Compound, Space group, System, Functional, Result, experiment
monoclinic cadmium zinc oxide CdZn₃O₄, "Pm, monoclinic", -, DFT-HSE06, computed largest gap near EF 1.878 eV; computed ε(lowest unoccupied) − ε(highest occupied) 1.878 eV, "CdZn3O4 (alloy, P63mc): band gap 2.46 eV (film, near-band-edge luminescence)"
rhombohedral Ta-V-Mo compound Ta₂VMo₃, "R3̄m, rhombohedral", -, DFT-PBEsol, bulk modulus B 243 GPa, -
tetragonal Ba-Pd-Au-Zn compound Ba₂PdAu₃Zn₄, "P4̄m2, tetragonal", "neutral Au monovacancy (5-fold site), periodic cell with 30 atoms", DFT-PBEsol, electronic density of states near the Fermi level (within about 0.4 eV) 0.442 states/eV per atom, -
TlHCl2, P21/m, "sheet, 3 layers", DFT-PBEsol, computed minimum direct band gap 3.328 eV, -
tetragonal Ba-Pt-Ga compound BaPt₂Ga₂, "P4/nmm, tetragonal", -, r²SCAN+D3(BJ)+SOC, computed E_gap 0.0 eV, -
tetragonal Ra₂TeF₂, "I4/mmm, tetragonal", "(100) slab, d_slab = 8.9 Å", HLE16, VBM depth below vacuum 2.9 eV, -
monoclinic Zr-Ti-Ni compound Zr₄Ti₂Ni₉, "Cm, monoclinic", -, DFT-r2SCAN, electronic density of states near the Fermi level (within about 0.4 eV) 0.761 states/eV per atom, -
Sn5Ge2Si5, P1, "Tl substituting for Sn (site 1 of 5), 1 in 10", DFT-PBEsol, energy of substitution 0.8 eV, -